trigonal CrHf2N3 [P-3m1, No. 164], +1.5% biaxial strain in the (0001) plane
functional: DFT (PBE)
volume: 10.9 A^3/atom

tetragonal GaAlCaSe4 [I-4, No. 82]
functional: PET-MAD-S 1.6 (machine-learned potential)
volume: 26.9 A^3/atom

orthorhombic Mg3Sb2As2P2 [Cmm2, No. 35]
functional: DFT (r2SCAN)
volume: 26.7 A^3/atom

rhombohedral Ga3In4P6As [R3m, No. 160]
functional: DFT (PBEsol)
volume: 23.5 A^3/atom

CdZnTe2 [P3m1], -1% biaxial strain in the (0001) plane
functional: DFT (PBE)
volume: 32.4 A^3/atom

tetragonal ZrS [P4/nmm, No. 129]
functional: DFT (PBEsol)
volume: 17.3 A^3/atom
expt.: volume = 19.88 Å³/atom (diffraction)

monoclinic InSc5N6 [C2/m, No. 12], -1% biaxial strain in the (100) plane
functional: DFT (PBEsol)
volume: 11.2 A^3/atom

CsZnMnF6 [Imma]
functional: PBE+U
volume: 16.6 A^3/atom